DFT results

PBE+D3(BJ) predicts that cubic BaSe (space group Fm-3m, no. 225) (using the BaS cell parameters) has a calculated minimum direct band gap of 2.036 eV. In experiments on unstrained BaSe (NaCl type, Fm-3m), the smallest direct gap is 3.66 eV (single crystal, 2 K, direct gap at X point).
r2SCAN predicts that trigonal ordered Ga₀.₅Al₀.₅N (space group P3m1, no. 156) (biaxially strained by -0.5% in the (0001) plane) has a calculated minimum direct band gap of 3.411 eV.
GW (G₀W₀@PBE) predicts that rock-salt PbTe (uniaxial [001] strain of +2.4%) has a calculated minimum direct band gap of 1.058 eV. Measurements on unstrained PbTe (rocksalt, Fm-3m) find a smallest direct gap of 0.32 eV (300 K).
PBE0@PBE predicts that monoclinic LiNbO₃ (space group C2/m, no. 12) (uniaxial [010] strain of -0.5%) has a calculated minimum direct band gap of 6.428 eV. When unstrained LiNbO3 (R3c) is measured, the smallest direct gap is 4.12 eV (optical absorption).
r2SCAN predicts that SnGe3Se2Te2 (space group C2/m) has a calculated minimum direct band gap of 0.235 eV.
MS2 gives antifluorite Li₂Te (space group Fm-3m, no. 225) a calculated minimum direct band gap of 3.872 eV.
LDA gives rhombohedral Li₄PCl (space group R-3m, no. 166) a calculated minimum direct band gap of 0.583 eV.
HSE06@PBE gives beta-Ga₂O₃ (space group C2/m, no. 12) (uniaxial [100] strain of +1.5%) a calculated minimum direct band gap of 3.962 eV. When unstrained Ga2O3 (β, C2/m) is measured, the smallest direct gap is 4.9 eV (ARPES).
PBEsol gives tetragonal TiSiO₄ (space group I4₁md, no. 109) a calculated minimum direct band gap of 1.530 eV.
B3LYP predicts that 4H-ZnS (P63mc before relaxation) has a calculated minimum direct band gap of 3.805 eV. In experiments on it, the band gap is 3.85 eV (4H).
HSE06 gives rhombohedral ordered In₀.₅Al₀.₅N (space group R-3m, no. 166) a calculated minimum direct band gap of 3.272 eV. As measured, In0.5Al0.5N (alloy, wurtzite, P63mc) has an optical gap of 2.56 eV (film, sputtered on sapphire, degenerate n-type 10^20-10^21 cm-3, Burstein-Moss shifted).
HSE06 gives trigonal Al₄B₄P₅As₃ (space group P3m1, no. 156) a calculated minimum direct band gap of 0.551 eV.
RPBE+D3 gives rhombohedral MgZnSn₂O₆ (space group R3, no. 146) (biaxially strained by +1.5% in the (0001) plane) a calculated minimum direct band gap of 2.091 eV.
PBEsol gives cubic perovskite CsCdF₃ (+3% biaxial (111) strain at constant perpendicular cell length) a calculated minimum direct band gap of 3.993 eV.
PBE0@PBE predicts that alpha-Zn3P2 (space group P42/nmc) (-2% biaxial strain in the (100) plane) has a calculated minimum direct band gap of 1.523 eV. Experiment gives unstrained Zn3P2 (tetragonal, P42/nmc) a band gap of 1.5 eV (direct).
LDA predicts that orthorhombic Sc₅InN₆ (space group Cmmm, no. 65) (+1.5% [100]/[001] shear strain) has a calculated minimum direct band gap of 0.371 eV.
HSE06@PBE predicts that Sn4S2TeSe (space group Pm) (-1.2% biaxial strain in the (001) plane) (remark: doubtful: the step to a band edge, which was taken from another method's bands, may not hold here) has a calculated minimum direct band gap of 1.178 eV.
BLYP+D3(BJ) predicts that 15R-SiC (space group R3m) (-1% biaxial strain in the (0001) plane) has a calculated minimum direct band gap of 3.540 eV. Experiment gives unstrained SiC (cubic, F-43m) a smallest direct gap of 6.0 eV (300 K).
HSE06@PBE gives a two-dimensional structure of W₂MoTe₂SSe₃ (isotropic in-plane strain of -0.75%) a calculated minimum direct band gap of 1.932 eV.
HSE06 gives tetragonal ordered Hf₀.₅Ti₀.₅O₂ (space group P-4m2, no. 115) (at 3 GPa) a calculated minimum direct band gap of 4.011 eV.
HSE06 predicts that c-ZrO₂ has a calculated minimum direct band gap of 5.456 eV. When ZrO2 (monoclinic, P21/c) is measured, the smallest direct gap is 5.3 eV (electron energy loss spectroscopy).
r²SCAN+D3(BJ) predicts that trigonal Se (space group P3₁21, no. 152) (uniaxial [11-20] strain of +1%) (remark: doubtful: it relaxed to a cell whose proportions differ from the given one's by over 8%) has a calculated minimum direct band gap of 1.276 eV. Experimentally, unstrained Se (P3221) has a smallest direct gap of 1.95 eV (at an unstated temperature).
HSE06 predicts that tetragonal SrTiO₃ (space group P4mm, no. 99) has a calculated minimum direct band gap of 3.714 eV. As measured, SrTiO3 (cubic perovskite, Pm-3m) has a smallest direct gap of 3.77 eV (single crystal, 300 K, spectroscopic ellipsometry).
HSE06 predicts that orthorhombic CaMgAsI (space group Pmm2, no. 25) has a calculated minimum direct band gap of 2.142 eV.
HSE06@PBE gives rhombohedral Li₈PbO₆ (space group R-3, no. 148) (biaxially strained by -3% in the (11-20) plane) a calculated minimum direct band gap of 4.412 eV.
PBE gives CdHgZnS3 (space group Imm2) (+2.25% shear strain between [001] and [100]) a calculated minimum direct band gap of 0.560 eV.
PBEsol predicts that tetragonal ordered InP₀.₅As₀.₅ (space group P-4m2, no. 115) (remark: doubtful: the gap is so narrow that the bands may be crossed or inverted) has a calculated minimum direct band gap of 0.054 eV.
r2SCAN predicts that monoclinic In₂Al₃As₂Sb₃ (space group Cm, no. 8) has a calculated minimum direct band gap of 0.926 eV.
HSE06@PBE predicts that normal spinel Mg₂SnO₄ (space group Fd-3m, no. 227) has a calculated minimum direct band gap of 3.709 eV.
PBE predicts that monoclinic Ga₆AlAs₆Sb (space group Cm, no. 8) (at 1 GPa) has a calculated minimum direct band gap of 0.390 eV.
GW (G₀W₀@PBE) gives rhombohedral Zr₂PtNiSn₂ (space group R3m, no. 160) (ε = +3% along [1-100], all other strain components zero) a calculated minimum direct band gap of 1.223 eV.
LDA+U gives monoclinic BaSrTi₂O₆ (space group Pm, no. 6) (uniaxial [100] strain of +3%) a calculated minimum direct band gap of 2.746 eV. Experiment gives BaSrTi2O6 (alloy, Pm-3m) a smallest direct gap of 3.96 eV (film, optical transmittance).